DFT results

## monoclinic RbSO2F (rubidium fluorosulfite) (P21/m), (001)-plane biaxial strain: -1%
SevenNet-0 (machine-learned potential) results
V/N: 21.0 Å^3/atom
experimental value: unstrained RbSO2F (P21/m): volume = 19.46 Å³/atom (diffraction)

## RuNiSi$_2$ (P2$_1$, no. 4)
vdW-DF-cx results
V/N: 12.2 Å^3/atom

## Ir8GeSi7 (R3)
PBE results
V/N: 13.7 Å^3/atom

## Co$_3$ZnCr$_2$O$_8$ (C2, no. 5)
PBE+U results
V/N: 10.7 Å^3/atom

## Fe$_5$CdO$_8$ (F$\bar{4}$3m, no. 216), at p = 3 GPa
PBE results
V/N: 11.3 Å^3/atom

## PdNi$_3$Al$_4$ (P4/mmm, no. 123)
SevenNet-0 (machine-learned potential) results
V/N: 12.7 Å^3/atom

## K$_2$TaNbO$_6$ (P4/mmm, no. 123), at p = 2 GPa
PET-MAD-S 1.6+D3(BJ) (machine-learned potential) results
V/N: 12.5 Å^3/atom

## IrO2 (P42/mnm), at 2 GPa
vdW-DF2 results
V/N: 11.5 Å^3/atom
experimental value: IrO2 (P42/mnm) at ambient pressure: volume = 10.68 Å³/atom (diffraction)

## TaWAs2Cl2 (P-6m2), at 8 GPa
optB88-vdW results
V/N: 17.5 Å^3/atom

## VO$_2$ (Fd$\bar{3}$m, no. 227)
r²SCAN results
V/N: 11.2 Å^3/atom
experimental value: VO2 (P21/c): volume = 9.79 Å³/atom (diffraction)

## Ru$_2$B$_3$ (P6$_3$/mmc, no. 194), biaxially strained by +1% in the (10$\bar{1}$0) plane
PET-MAD-S 1.6 (machine-learned potential) results
V/N: 9.5 Å^3/atom
experimental value: unstrained Ru2B3 (P63/mmc): volume = 9.36 Å³/atom (diffraction)

## CaF2-type CoSi$_2$, biaxially strained by -0.75% in the (111) plane
PBEsol results
V/N: 12.4 Å^3/atom
experimental value: unstrained CoSi2 (Fm-3m): volume = 12.87 Å³/atom (diffraction)

## MnFeAlAs (P2$_1$, no. 4), uniaxial strain ε = +2% along [100]
PBEsol results
V/N: 12.7 Å^3/atom

## AlScTa$_2$O$_8$ (P2, no. 3)
PET-OMat-S (machine-learned potential) results
V/N: 11.1 Å^3/atom

## rock-salt ScN (Fm$\bar{3}$m, no. 225)
PW91 results
V/N: 11.5 Å^3/atom
experimental value: volume = 10.94 Å³/atom (diffraction)

## Ru$_2$AuGa (P4/mmm, no. 123)
revPBE results
V/N: 15.1 Å^3/atom